Calculated properties

r2SCAN run on Al₅Ge (Cmmm) finished: ΔE_f = 0.10 eV/atom
rSCAN run on KLiTe (P4/nmm) finished: volume = 30.1 Å3/atom [observed: volume 30.12 Å³/atom (diffraction)]